crystal & space group & case & method & remark & result & experiment \\
\hline
Mn3S2Se & I-4m2 & no spin & PBE & - & unit cell dimension a 3.559 Å; length of lattice vector c 15.57 Å; calculated density 5.184 g/cc; average nearest-neighbour interatomic distance 2.170 Å & - \\
F2O3ReV & Cmcm, #63 & - & r2SCAN & - & largest single-site spin moment (m_max) 2.370 μ_B & - \\
Ga2TeSe & P63mc & - & PET-MAD-S 1.6+D3(BJ) (machine-learned potential) & - & elastic constant C44 9.10 GPa; νH 0.243 & - \\
ordered Ni2Ge0.5Si0.5 & Pmmn, #59 & uniaxial [010] strain of +0.8% & PBE & - & unit cell dimension a 3.961 Å; b-axis length 5.083 Å; length of lattice vector c 6.881 Å; calculated density 8.042 g/cc; average nearest-neighbour interatomic distance 2.362 Å; shortest Ni nearest-neighbour distance 2.261 Å & - \\
ordered W0.5Mo0.5O3 & P21, #4 & uniaxial [010] strain of -0.75% & PW91 & - & directionally averaged hole effective mass (harmonic mean) 1.711 m₀ & - \\
MgS3Se2Sn4 & Cm, #8 & - & LDA & doubtful: it includes the strain energy of another functional's geometry & ΔEf -0.62 eV atom⁻¹ & - \\
SnSSe & - & sheet, +2.25% uniaxial strain in its plane, at right angles to a shortest lattice vector, other dimensions held & WC & - & calculated minimum direct band gap 0.912 eV & - \\
P2Zn3 & Ia-3, #206 & - & PBE & - & unit cell dimension a 11.46 Å; calculated density 4.554 g/cc; average nearest-neighbour interatomic distance 2.380 Å; shortest Zn nearest-neighbour distance 2.369 Å; first-shell Zn bond distance (max.) 2.707 Å & P2Zn3 (tetragonal, P42/nmc): density = 4.55 g/cm³ (286 K) \\
CoFeLi2O4 & C2/m, #12 & - & PBEsol & - & lowest zone-center optical phonon frequency (negative if imaginary) 97.33 cm⁻¹ & - \\
RbAu5 & P6/mmm & - & PBEsol & - & volume per atom 21.4 Å3/atom & volume = 21.30 Å³/atom (diffraction) \\
MoRu & P4/mmm & - & MS2 & - & calculated bandgap energy 0.00 eV & Mo0.5Ru0.5 (alloy): band gap = 0 eV (a metal, no gap) \\
InAl2As2Sb & Imm2 & -1% uniaxial strain along [001] & r2SCAN & - & directionally averaged hole effective mass (harmonic mean) 0.181 m₀; energy relative to the unstrained structure 0.500 meV per atom; stress along the uniaxial loading direction (positive for tension) -0.590 GPa & - \\
ordered W0.25Mo0.75 & P2/m, #10 & -3% equibiaxial strain in (001) & PBE & - & N(E) within ~0.2 eV of EF 0.590 states/eV per atom & - \\
CsCl-type AgY & - & - & r2SCAN & without LO-TO splitting & highest optical phonon frequency at Γ 122 cm⁻¹ & - \\
ordered Hg0.8Zn0.2Te & I-4m2, #119 & +2.25% equibiaxial strain in (110) & PBE & - & strain component in the direction normal to (110) -2.937 % & - \\
GeSi3 & P-4m2 & - & PBE & - & ΔEf 0.02 eV atom⁻¹ & - \\